Simulation summary

## tetragonal Fe5GaAl2 (No. 123)
PBEsol results
volume: 11.2 Å³/atom

## tetragonal Ag8Ni (No. 139), biaxially strained by -1.5% in the (001) plane
r²SCAN+rVV10 results
volume: 16.1 Å³/atom

## tetragonal TiNbAu8Ag2 (No. 123)
PBEsol results
volume: 16.8 Å³/atom

## tetragonal AgSbH6 (No. 139)
SOGGA results
volume: 12.7 Å³/atom

## tetragonal NiCo3Al4 (No. 123)
vdW-DF3-opt1 results
volume: 11.4 Å³/atom

## C7H5Br2NO2 (P-1), at 1 GPa
HSE06+D3(BJ) results
volume: 11.4 Å³/atom
observed: C7H5Br2NO2 (P-1) at ambient pressure: volume = 12.35 Å³/atom (293 K, diffraction)

## orthorhombic Sr2Fe3O5 (No. 65), collinear AFM, moments changing sign from one (100) plane to the next
PBEsol results
volume: 12.9 Å³/atom

## tetragonal AgPtCuAl5 (No. 99), uniaxially strained by -1.5% along [001]
SevenNet-l3i5 (machine-learned potential) results
volume: 15.3 Å³/atom